DFT results

NaCu4O(PO4)2Cl (P21/c, No. 14) | r2SCAN+U | volume 12.4 Å³/atom
rubidium tin arsenide (Rb2SnAs2) (Ibam, No. 72) | r2SCAN | volume 36.9 Å³/atom; vs experiment: volume = 36.15 Å³/atom (diffraction)
CsK(ClO4)2 (R-3m, No. 166) | r2SCAN | volume 17.2 Å³/atom
aluminum tin telluride (Al2SnTe) (I-42d, No. 122) | r2SCAN+rVV10 | volume 30.0 Å³/atom